First-principles data

Compound  Space group  Functional  Result  measured
Ba₃MgPa₂O₉  P3̄m1, #164  r2SCAN  calculated min. direct gap 3.62 eV  -
cesium tetrachlorogallate  P2₁/m, #11  optB86b-vdW  average volume per atom 30.7 Å³ per atom  CsGaCl4 (Pnma): volume = 32.73 Å³/atom (diffraction)
KNb₃O₆  P6₃22, #182  r2SCAN+rVV10  crystal density 4.53 g cm⁻³; formation energy ΔEcp relative to the most competing phases 117 meV/atom; E_coh 6.45 eV/atom  -
ZrAl  R3̄m, #166  PBEsol  formation energy -0.50 eV/atom  ZrAl (Cmcm): formation enthalpy = -85 kJ/mol
Ba₂Fe₂OS₂F₂  I4/mmm, #139  r2SCAN  average volume per atom 18.0 Å³ per atom  volume = 18.03 Å³/atom (diffraction)
La₂Ga₂VO₇F  P4bm, #100  r2SCAN+U  average volume per atom 14.8 Å³ per atom  -
K₂Mn₃Br₈  R3̄m, #166  r2SCAN+U+rVV10  crystal density 3.62 g cm⁻³; formation energy ΔEcp relative to the most competing phases 35 meV/atom  -
Li₂MnP  P4/nmm, #129  r2SCAN  total magnetic moment per atom 0.00 μB/atom  -
AgAsF6  R-3m  r2SCAN  r2SCAN high-frequency relative permittivity 2.34  -
KMoF4  C2  r2SCAN  crystal density 3.43 g cm⁻³; formation energy ΔEcp relative to the most competing phases 69 meV/atom; E_coh 4.41 eV/atom  -
cadmium selenite  Pnma, #62  r2SCAN+rVV10  formation energy -1.17 eV/atom  CdSeO3 (phase not stated): formation enthalpy = -137.5 kcal/mol (298 K)
Li3ZnInSi2  R3m  r2SCAN+rVV10  total magnetic moment per atom 0.00 μB/atom  -